According to DFT-r2SCAN, TiSi2C3 in Imm2 has a volume per atom of 11.2 Å³/atom.
At the AM05 level, Rb5AgO2Te in P4/mmm shows a volume per atom of 34.3 Å³/atom.
According to MACE-MPA-0 (machine-learned potential), NiPdZn5 in P4/mmm (remark: doubtful: it relaxed to a cell whose proportions differ from the given one's by over 8%) has a volume per atom of 14.8 Å³/atom.
According to PBEsol+D3(BJ), SnF4 in I-43m (at 6 GPa) has a volume per atom of 11.4 Å³/atom. When SnF4 (I4/mmm) at ambient pressure is measured, the volume is 13.01 Å³/atom (diffraction).